Simulation summary

Compound  Space group  experiment  Method  Result
tetragonal AgCd₂GaTe₄  I4̄  -  r²SCAN+rVV10  volume 32.3 Å³ per atom
tetragonal AgGaGeSe₄  I4̄  Ag0.5Ga0.5Ge0.5Se2 (alloy, I-42d): band gap 1.86 eV  G0W0 with spin-orbit coupling  calculated band gap 2.30 eV